DFT results

crystal & space group & system & theory & remark & result & experimental value \\
\hline
Hf3W3Sb2 & R32 & - & DFT (LDA) & doubtful: it includes the strain energy of another functional's geometry & enthalpy of formation -0.02 eV/atom & - \\
rhombohedral ScAlN$_2$ & R$\bar{3}$m, #166 & (10$\bar{1}$0)-plane biaxial strain: +1% & MACE-MPA-0 (machine-learned potential) & - & energy relative to the unstrained structure 2.963 meV/atom; direction-averaged in-plane stress σ$_{ip}$ (positive for tension) 4.661 GPa & - \\
SnGe & P3m1 & - & DFT (PBEsol) & - & Hill-averaged shear modulus G$_H$ 24.18 GPa; Young's modulus E in the Hill approximation 62.50 GPa; single-crystal elastic constant C11 80.04 GPa; single-crystal elastic constant C12 36.48 GPa; single-crystal elastic constant C13 29.60 GPa; single-crystal elastic constant C33 101.2 GPa & - \\
trigonal Ta$_5$VC$_4$ & P$\bar{3}$m1, #164 & - & DFT (PBEsol) & - & volumetric mass density 13.22 g/cm^3; mean NN distance 2.141 Å; cell length a 3.081 Å; c 15.34 Å; mean first-shell distance at the Ta site 2.162 Å & - \\
trigonal Ge$_2$SbGaTe$_5$ & P3m1, #156 & (0001)-plane biaxial strain: +2% & rev-vdW-DF2 & doubtful & DOS within ~0.2 eV of E$_F$ 0.244 states/eV per atom & - \\
monoclinic Ga$_5$Al$_3$N$_8$ & Cm, #8 & (001)-plane biaxial strain: -2.4% & HSE06@PBE & - & calculated minimum direct band gap 3.975 eV & - \\
orthorhombic TiVGe$_2$Si$_2$ & F222, #22 & - & PET-OMAD-S (machine-learned potential) & without LO-TO splitting & ω$_{max}$(Γ) 421 cm^-1 & - \\
8H-ZnS & - & +1.5% uniaxial deformation along [0001], cell otherwise fixed & DFT (PBE) & - & energy relative to the unstrained structure 1.483 meV/atom; tension-positive uniaxial stress 1.950 GPa & - \\
cubic double perovskite La$_2$MnCoO$_6$ & - & - & DFT (PBEsol) & - & net spin moment 0.58 Bohr magnetons per atom & La2MnCoO6 (P21/c): saturation moment per atom = 0.568 μB (powder, 5 K, vibrating-sample magnetometry at 5 T) \\
hexagonal Ru$_6$MoSi$_6$ & P6/mmm, #191 & constrained to the Co$_6$MoSi$_6$ lattice & r2SCAN+rVV10 & doubtful: the average over energy may be far from the value at the Fermi level itself, and can even change the other way & DOS within ~0.4 eV of E$_F$ 0.594 states/eV per atom & - \\
rhombohedral In$_3$GaO$_6$ & R3, #146 & (0001)-plane biaxial strain: -1.2% & r2SCAN+D3(BJ) & - & average volume per atom 11.7 Å^3/atom & - \\
CoCuAl & I4mm & on the lattice of CoAgAl & DFT (PBE) & - & average Fermi velocity 3.310 10⁵ m/s & - \\
hexagonal BP & P$\bar{6}$m2, #187 & - & rev-vdW-DF2 & - & average volume per atom 16.0 Å^3/atom & BP (F-43m): volume = 11.68 Å³/atom (diffraction) \\
orthorhombic ZrHf$_3$Si$_4$ & Pmm2, #25 & - & DFT (PBE) & - & enthalpy of formation -0.48 eV/atom & - \\
trigonal ScCuS$_2$ & P3m1, #156 & under an applied pressure of 1.5 GPa & DFT (PBE) & - & average volume per atom 18.1 Å^3/atom & ScCuS2 (P3m1) at ambient pressure: volume = 18.40 Å³/atom (diffraction) \\
rock-salt TaC & Fm-3m & - & DFT (PBEsol) & without LO-TO splitting & ω$_{max}$(Γ) 563 cm^-1 & - \\